First-principles data

r²SCAN gives MgCdSe2 (Pna21) a density of 4.44 g/cm³, an energy above competing phases of 2 meV/atom and a cohesive energy of 3.08 eV/atom.

r²SCAN's bands fitted to HSE06's (with spin-orbit coupling) predicts that ZnBeGe$_2$N$_4$ (Pc) (temperature: 900, bands: hse06, carriers: electrons, doping: 19) has a band gap of the bands used, in HSE06 with spin-orbit coupling of 3.99 eV.

r²SCAN+U predicts that Zn$_3$Mn$_3$(AsO$_4$)$_4$ (P2$_1$/c) has a volume of 13 Å³/atom.

r²SCAN predicts that the (100) orthorhombic BaNb$_2$O$_6$ surface (C222$_1$) has a surface energy of 0.9 J/m2.

derived from AMSET without the carriers' screening of phonons (r²SCAN's bands fitted to HSE06's, with spin-orbit coupling), and from the phonons' Boltzmann equation (r²SCAN) gives CaZn$_2$P$_2$ (P-3m1) a peak figure of merit with electrons at 600 K for the lattice scaled from 300 K of 0.3968.

r²SCAN gives the (010) surface of CdZn2S3 (Imm2) a surface energy of 0.5 J/m2.

r²SCAN gives Na$_3$InO$_3$ (P-1) a shear modulus of 21 GPa and a Young's modulus of 54 GPa.

r²SCAN gives calcium ferrite-type NaTi$_2$O$_4$ (remark: the magnetic order is undecided) a magnetic moment of 0.1 μB/atom.

r²SCAN+rVV10 predicts that the (011) surface of As16S17 (P2) has a surface energy of 0.2 J/m2.

r²SCAN predicts that the (101) Ca$_4$Hg$_3$Bi surface (I4/mmm) has a surface energy of 0.7 J/m2.

r²SCAN+rVV10 predicts that stannite Cu$_2$BeSnS$_4$ has a volume of 18 Å³/atom.

HSE06 predicts that CdBe$_2$Te$_3$ (Cc) has a computed least direct gap of 2.98 eV, a density of 5.46 g/cm³ and an energy above competing phases of 40 meV/atom.

r²SCAN gives the (10-12) Ni$_2$NbGa surface (P6$_3$/mmc) a work function of 4.3 eV.

r²SCAN predicts that the (041) Y$_3$Ni$_2$Ge$_3$ surface (Cmcm) (no spin) has a work function of 3.1 eV.

r²SCAN, Reuss's bound at 300 K gives V$_3$Te$_4$ (C2/m) a Reuss bulk modulus at 300 K by r2SCAN of 53.5 GPa.

r²SCAN predicts that Ti6TlBi (Amm2) has a formation energy of -0.1 eV/atom.

HSE06 gives monoclinic Gd$_2$O$_3$ (C2/m) a computed band gap of 5.3 eV. As measured, it has an optical gap of 5.1 eV (roughly, at an unstated temperature, by electron energy-loss spectroscopy, on a thinned polycrystal).

anisotropic Eliashberg theory in r²SCAN gives ZrPd$_2$Cu (Pmmn) (spin-orbit: if heavy) a superconducting temperature by anisotropic Eliashberg theory in r2SCAN, with any correction for spin-orbit coupling of 0.0 K.

DD-r²SCANH predicts that Ho$_2$Sn$_2$O$_7$ pyrochlore (remark: 4f levels left out) has a computed band gap of 5.7 eV.

r²SCAN+rVV10 predicts that SrIrIn2 (Cmcm) has a density of 8.89 g/cm³, an energy above competing phases of -30 meV/atom, a cohesive energy of 4.22 eV/atom and a states at Fermi level of 0.48 per eV per atom.

linear response in r²SCAN gives HgSb$_2$ (P-3m1) an electron-phonon coupling λ in r2SCAN of 0.78.

r²SCAN gives Sr$_3$HgN (Pm-3m) a formation energy of -0.6 eV/atom.

r²SCAN predicts that Ca3Ga3Al (Imm2) has a shear modulus of 24 GPa and a Young's modulus of 59 GPa.

Boltzmann equation in r²SCAN+rVV10, with Pb's mass set to 118.7 gives PbAu$_2$F$_8$ (P-1) (temperature: 300, mass of: Pb, mass: 118.7) a mean lattice thermal conductivity at 300 K by the Boltzmann equation in r2SCAN, with one element's mass changed of 2.16 W/(m K), a lattice thermal conductivity in its best direction at 300 K by the Boltzmann equation in r2SCAN, with one element's mass changed of 3.51 W/(m K), a lattice thermal conductivity in its worst direction at 300 K by the Boltzmann equation in r2SCAN, with one element's mass changed of 1.05 W/(m K), a ratio of the best direction's lattice thermal conductivity to the worst's at 300 K by the Boltzmann equation in r2SCAN, with one element's mass changed of 3.35, a mean lattice thermal conductivity with one isotope of each element at 300 K by the Boltzmann equation in r2SCAN, with one element's mass changed of 2.16 W/(m K) and a mean width of the phonons, as a share of their frequency, at 300 K by the Boltzmann equation in r2SCAN, with one element's mass changed of 4.23 %.